Computed values

tetragonal Ba2ScTaO6 (P4/mmm, no. 123), cell parameters taken from Ba2FeTaO6
functional: GGA-PBE
calculated E_gap: 1.03 eV
experiment: unstrained Ba2ScTaO6 (Fm-3m): band gap = 4.66 eV (powder, diffuse reflectance)

rhombohedral IrV3O6 (R3m, no. 160)
functional: GGA-PBE
a: 6.076 Å
c lattice constant: 19.72 Å
mass density: 3.484 g cm⁻³
mean distance to the closest neighbouring atom: 1.763 Å
minimum distance from O to its nearest neighbors: 1.705 Å
longest O–neighbour distance in the first coordination sphere: 1.833 Å

tetragonal SrAl2PbO6 (I-42m, no. 121)
functional: MACE-MPA-0+D3(BJ) (machine-learned potential)
remark: without LO-TO splitting
top zone-centre optical mode: 674 cm^-1

cubic MgIn2N2F2 (F-43m, no. 216)
functional: SevenNet-0 (machine-learned potential)
longitudinal wave velocity of the polycrystalline aggregate: 4.685 km s⁻¹
transverse wave speed cT in a polycrystalline solid: 2.189 km s⁻¹
Debye temperature from elastic constants: 297.5 K

tetragonal Hf2Zr2NbN5 (I4/mmm, no. 139), +2% (110) biaxial strain
functional: GGA-PBE
DOS within ~0.2 eV of EF: 0.321 states/eV per atom
mean in-plane stress (negative in compression): 11.12 GPa

CuZr (Pm-3m), +2% biaxial strain in the (111) plane, other dimensions held
functional: GGA-PBE
mean carrier speed at the Fermi energy: 2.817 10⁵ m/s

trigonal InGa2N3 (P3m1, no. 156)
functional: GFN1-xTB (tight binding)
atomic volume: 14.3 A^3/atom

tetragonal Sr3ZrHf2O9 (P4/mmm, no. 123), (001)-plane biaxial strain: +3%, cell clamped out of plane
functional: GGA-PBEsol
remark: doubtful
energy difference ΔE with respect to the unstrained lattice: 30.62 meV per atom

cubic cobalt monoaluminide (Pm-3m, no. 221), cell parameters taken from IrAl
functional: revTPSS
total magnetic moment per atom: 0.07 μ_B/atom

monoclinic SnSiS2Se2 (C2, no. 5), +1.5% (001) biaxial strain
functional: HSE06@PBE
calculated E_gap: 2.58 eV

hexagonal In2GaAlS6 (P-6m2, no. 187)
functional: HSE06@PBE
calculated direct gap Eg,dir: 1.035 eV

R-niobia, +1% [010] uniaxial strain
functional: GGA-PBE
calculated E_gap: 2.13 eV
experiment: Nb2O5 (phase not stated): band gap = 3.4 eV (n-type)

cubic Cs2PbF6 (Fm-3m, no. 225), cell parameters taken from Cs2GeF6
functional: GGA-PBE
bulk modulus K: 19 GPa

orthorhombic Fe2PtPd (Cmmm, no. 65), at a pressure of 4 GPa
functional: r²SCAN
total magnetic moment per atom: 1.72 μ_B/atom

rhombohedral ordered Ge1.5Si1.5N4 (R-3m, no. 166)
functional: HSE06@PBE
calculated direct gap Eg,dir: 2.941 eV

MgZn4O5 (Cm), -2.4% biaxial strain in the (100) plane
functional: LDA
remark: doubtful: the differences between the cells may be largely numerical noise or rounding
hole effective mass (harmonic mean over directions): 0.561 m0

HfPtS4 (P2/m), -3.6% biaxial strain in the (100) plane
functional: SevenNet-0+D3(BJ) (machine-learned potential)
energy difference ΔE with respect to the unstrained lattice: 19.16 meV per atom
mean in-plane stress (negative in compression): -4.472 GPa

orthorhombic Ta3NbSe16I2 (F222, no. 22), +2% [001] uniaxial strain
functional: PET-OMat-S+D3(BJ) (machine-learned potential)
energy difference ΔE with respect to the unstrained lattice: 1.654 meV per atom
uniaxial stress (tension positive): 0.987 GPa

tetragonal Mg3SSe2 (I-4m2, no. 119)
functional: SevenNet-0 (machine-learned potential)
single-crystal elastic constant C44: 25.40 GPa
νH: 0.335
longitudinal wave velocity of the polycrystalline aggregate: 5.048 km s⁻¹
transverse wave speed cT in a polycrystalline solid: 2.517 km s⁻¹
Debye temperature from elastic constants: 285.0 K

inverse trirutile Cr2TeO6
functional: GGA-PBE
remark: not the ground state
highest spin magnetic moment among all atomic sites: 2.739 μ_B
experiment: ordered moment = 2.5 μB (tetragonal, for Cr, neutron diffraction)

Ti2CSn MAX phase, sheared by +2.25% between the [0001] and [1-100] axes
functional: PW91
DOS within ~0.2 eV of EF: 0.475 states/eV per atom

trigonal Sn2PtSe6 (P-3m1, no. 164)
functional: GGA-PBE
remark: doubtful: it includes the strain energy of another functional's geometry
ΔEf: -0.31 eV/atom

trigonal HfTi2TaN4 (P3m1, no. 156), sheared by +5.4% between the [0001] and [1-100] axes
functional: GGA-PBEsol
DOS within ~0.4 eV of EF: 0.368 states/eV per atom

rhombohedral TiTaCAl (R3m, no. 160), cell parameters taken from TiTaCSi
functional: GGA-PBE
mean distance to the closest neighbouring atom: 2.284 Å
⟨dNN⟩ (Al site, 12-fold coordination): 2.934 Å